Calculated properties

| formula | space group | case | functional | remark | result | experimental value |
|---|---|---|---|---|---|---|
| tetragonal silver copper sulfide | P4/nmm | under 4 GPa | DFT (PBEsol) | - | lattice parameter a 3.858 angstrom; unit-cell edge length c 5.980 angstrom; ρ$_{calc}$ 7.593 g/cc; average nearest-neighbor distance 2.448 angstrom; shortest Ag–neighbor distance in the first coordination shell 2.526 angstrom; dilatation ΔV/V -3.540 % | AgCuS (stromeyerite, Cmcm) at ambient pressure: density 6.26 g/cm³ (from X-ray cell) |
| SbVTe$_{4}$ | - | two-dimensional structure, in-plane uniaxial ε = +1.5%, ⊥ shortest lattice translation | DFT (PBEsol) | - | net magnetic moment μ 0.2 μB per atom | - |
| orthorhombic selenium tetrafluoride | P2$_{1}$2$_{1}$2$_{1}$ | - | PBE+D3(BJ) | - | computed direct gap E$_{g}$,dir 4.125 eV | - |
| tetragonal NaCuS | P4/nmm | +1% equibiaxial strain in (001) | DFT (r2SCAN) | - | atomic volume 17 Å³/atom | - |
| orthorhombic Tl$_{3}$NbS$_{2}$Se$_{2}$ | Fmm2 | -1.2% equibiaxial strain in (001) | HSE06@PBE | - | computed band gap 2.3 eV | - |
| tetragonal ZnSnO$_{2}$ | P4mm | - | PBE+D3(BJ) | - | atomic volume 17 Å³/atom | - |
| cubic double perovskite Ba$_{2}$CaMoO$_{6}$ | - | - | SCAN | - | atomic volume 15 Å³/atom | volume 14.71 Å³/atom (diffraction) |
| TiV4Mo | F-43m | +1.6% uniaxial strain along [001] | DFT (PBE) | - | atomic volume 15 Å³/atom | - |
| tetragonal ordered PbHf$_{0.5}$Zr$_{0.5}$O$_{3}$ | I4mm | -1% equibiaxial strain in (110) | DFT (r2SCAN) | doubtful | orientationally averaged effective hole mass (harmonic average) 0.573 m_e | - |
| MoReS3Se | Pm | - | r²SCAN+D3(BJ) | - | atomic volume 18 Å³/atom | - |
| monoclinic ordered In$_{0.75}$Ga$_{0.25}$Se | Pm | -1.2% uniaxial strain parallel to [100] | PET-OMat-S+D3(BJ) (machine-learned potential) | - | atomic volume 28 Å³/atom | - |
| monoclinic Ga$_{3}$AsP$_{2}$O$_{12}$ | C2 | -0.8% equibiaxial strain in (100) | DFT (PBEsol) | - | static dielectric constant 6 | - |